Simulation summary

- calcite-type cadmium(II) carbonate: PBE0 volume 11.6 Å³ per atom [experiment: volume 11.39 Å³/atom (diffraction)]
- Gd8Mg4Ni7 (Amm2): r²SCAN volume 21.4 Å³ per atom
- NaNbS2 (P63/mmc): HSE06+D3 volume 16.7 Å³ per atom [experiment: volume 17.81 Å³/atom (diffraction)]
- KCuF4 (P4/mbm): r²SCAN+rVV10 volume 13.5 Å³ per atom
- BaBeH4 (P42/nmc): r²SCAN volume 12.8 Å³ per atom
- orthorhombic caustic soda: rev-vdW-DF2 volume 10.8 Å³ per atom [experiment: NaOH (P21/m): volume 10.98 Å³/atom (diffraction)]
- Mn2TaVO6 (R3): r²SCAN volume 11.0 Å³ per atom
- Y2FeGe6 (Amm2): r²SCAN volume 19.6 Å³ per atom
- LaAl (Pm-3m): GGA-PBE volume 27.5 Å³ per atom
- ScMn6Ga4Ge2 (P6/mmm): r²SCAN volume 15.3 Å³ per atom
- Nd2CrN2S (Pmmn): HSE volume 16.8 Å³ per atom
- SrCaAg2Bi2 (P3m1): HSE06+D3 volume 25.9 Å³ per atom